Simulation summary

With PBEsol, we obtain for Na₃ScP₂O₈ (C2/m) (remark: without LO-TO splitting) a highest phonon wavenumber at q = 0 (without LO–TO splitting) of 1152 cm-1.

Calculations on rubidium copper gold oxide (Rb₂CuAuO₄) (Amm2) with PBEsol (remark: without LO-TO splitting) yield a highest phonon wavenumber at q = 0 (without LO–TO splitting) of 632 cm-1.

With PBEsol, we obtain for the Ba-Ag-Au-Zn compound BaAgAu₂Zn (I4̄m2) (remark: without LO-TO splitting) a highest phonon wavenumber at q = 0 (without LO–TO splitting) of 137 cm-1.

Calculations on rubidium potassium palladium bromide (RbKPdBr₄) (Pmmm) with r2SCAN (remark: without LO-TO splitting) yield a highest phonon wavenumber at q = 0 (without LO–TO splitting) of 245 cm-1.

With r2SCAN, we obtain for the Mn-Co-Al compound Mn₂CoAl (F4̄3m) (+1.5% shear strain between [110] and [001]) (remark: without LO-TO splitting) a highest phonon wavenumber at q = 0 (without LO–TO splitting) of 345 cm-1.

Calculations on ordered Ga₀.₂₅Al₀.₇₅P₀.₇₅Sb₀.₂₅ (Cm) (-1% uniaxial strain along [010]) with HSE06 (remark: without LO-TO splitting) yield a highest phonon wavenumber at q = 0 (without LO–TO splitting) of 429 cm-1.

Calculations on potassium scandium bismuth oxide (KSc₂BiO₆) (R3) (at 8 GPa) with r2SCAN (remark: without LO-TO splitting) yield a highest phonon wavenumber at q = 0 (without LO–TO splitting) of 727 cm-1.

Calculations on Ca₂Zn₂Sb₂O (P6₃/mmc) with PET-OMAD-S (machine-learned potential) (remark: without LO-TO splitting) yield a highest phonon wavenumber at q = 0 (without LO–TO splitting) of 523 cm-1.

With PBEsol, we obtain for sodium lithium molybdenum fluoride (NaLi₂MoF₆) (R3̄) (-1.5% uniaxial strain along [0001]) (remark: without LO-TO splitting) a highest phonon wavenumber at q = 0 (without LO–TO splitting) of 530 cm-1.

Calculations on the Cu-Al compound CuAl (P4/mmm) with PBEsol (remark: without LO-TO splitting) yield a highest phonon wavenumber at q = 0 (without LO–TO splitting) of 252 cm-1.

With SevenNet-0 (machine-learned potential), we obtain for ordered Pt₃In₀.₅Al₀.₅ (P4/mmm) (remark: without LO-TO splitting) a highest phonon wavenumber at q = 0 (without LO–TO splitting) of 191 cm-1.

Calculations on barium zinc arsenide (Ba₃Zn₂As₄) (C2/m) with r2SCAN (remark: without LO-TO splitting) yield a highest phonon wavenumber at q = 0 (without LO–TO splitting) of 240 cm-1.

With PET-OMat-S (machine-learned potential), we obtain for niobium molybdenum silicide (NbMo₂Si₆) (C222) (remark: without LO-TO splitting) a highest phonon wavenumber at q = 0 (without LO–TO splitting) of 415 cm-1.

With r2SCAN+D3(BJ), we obtain for H₄SnP₂F₂ (C2/m) (-1% biaxial strain in the (001) plane) (remark: without LO-TO splitting) a highest phonon wavenumber at q = 0 (without LO–TO splitting) of 2490 cm-1.

With PET-OMat-S (machine-learned potential), we obtain for hafnium zinc nitride (Hf₂ZnN) (Cmcm) (remark: without LO-TO splitting) a highest phonon wavenumber at q = 0 (without LO–TO splitting) of 546 cm-1.

Calculations on yttrium indium arsenide (YIn₄As₅) (I4̄m2) with PBEsol (remark: without LO-TO splitting) yield a highest phonon wavenumber at q = 0 (without LO–TO splitting) of 235 cm-1.

With PBEsol, we obtain for rubidium sodium hafnium telluride (Rb₂Na₂HfTe₄) (C222) (on the lattice of Cs2Na2HfTe4) (remark: without LO-TO splitting) a highest phonon wavenumber at q = 0 (without LO–TO splitting) of 216 cm-1.

With PBEsol, we obtain for cesium lithium thallium chloride (Cs₂LiTlCl₆) (Fm3̄m) (remark: without LO-TO splitting) a highest phonon wavenumber at q = 0 (without LO–TO splitting) of 264 cm-1.

Calculations on nickel platinum bromide (NiPtBr₆) (R3̄) with r2SCAN (remark: not the ground state; without LO-TO splitting) yield a highest phonon wavenumber at q = 0 (without LO–TO splitting) of 214 cm-1.

With PBEsol, we obtain for the Ba-Bi compound Ba₂Bi₃ (Immm) (remark: without LO-TO splitting) a highest phonon wavenumber at q = 0 (without LO–TO splitting) of 109 cm-1.

Calculations on MgHfO₃ (magnesium hafnate) (R3̄) with SevenNet-0 (machine-learned potential) (remark: without LO-TO splitting) yield a highest phonon wavenumber at q = 0 (without LO–TO splitting) of 626 cm-1.

Calculations on Zr₃SiSe (Cmcm) (+2.4% biaxial strain in the (001) plane) with MACE-MPA-0 (machine-learned potential) (remark: without LO-TO splitting) yield a highest phonon wavenumber at q = 0 (without LO–TO splitting) of 313 cm-1.

With r2SCAN, we obtain for the V-Co-Zn compound VCo₂Zn (P4/mmm) (+4.5% shear strain between [110] and [001]) (remark: without LO-TO splitting) a highest phonon wavenumber at q = 0 (without LO–TO splitting) of 296 cm-1.

Calculations on h-boron nitride (P6₃/mmc) (+4.5% shear strain between [0001] and [1-100]) with rVV10 (remark: doubtful: the differences between the cells may be largely numerical noise or rounding; without LO-TO splitting) yield a highest phonon wavenumber at q = 0 (without LO–TO splitting) of 1324 cm-1. As measured, unstrained BN (hexagonal, AA' stacking, P63/mmc) has a highest zone-centre phonon of 1366 cm⁻¹ (Raman spectroscopy).

With PBEsol, we obtain for Ti4CN3 (P2/m) (remark: without LO-TO splitting) a highest phonon wavenumber at q = 0 (without LO–TO splitting) of 746 cm-1.

With HSE06, we obtain for the Co-Ni-Ga compound CoNiGa₂ (P4/mmm) (remark: without LO-TO splitting) a highest phonon wavenumber at q = 0 (without LO–TO splitting) of 254 cm-1.

Calculations on Ag₂HgSiS₂Se₂ (C2) with PET-OMat-S (machine-learned potential) (remark: without LO-TO splitting) yield a highest phonon wavenumber at q = 0 (without LO–TO splitting) of 472 cm-1.

Calculations on full-Heusler TiCo₂Si with HSE06 (remark: without LO-TO splitting) yield a highest phonon wavenumber at q = 0 (without LO–TO splitting) of 315 cm-1.

With HSE06, we obtain for the Ba-Pt-Cd compound BaPt₂Cd (R3̄m) (remark: without LO-TO splitting) a highest phonon wavenumber at q = 0 (without LO–TO splitting) of 183 cm-1.

With PET-OMAD-S (machine-learned potential), we obtain for ordered Ga₀.₇₅Al₀.₂₅P₀.₂₅As₀.₇₅ (R3m) (remark: without LO-TO splitting) a highest phonon wavenumber at q = 0 (without LO–TO splitting) of 368 cm-1.

With PBEsol, we obtain for the Ti-Nb-Mo compound TiNb₂Mo₃ (P4/mmm) (remark: without LO-TO splitting) a highest phonon wavenumber at q = 0 (without LO–TO splitting) of 275 cm-1.

With rVV10, we obtain for HfTeSe (C2/m) (at 6 GPa) (remark: without LO-TO splitting) a highest phonon wavenumber at q = 0 (without LO–TO splitting) of 211 cm-1.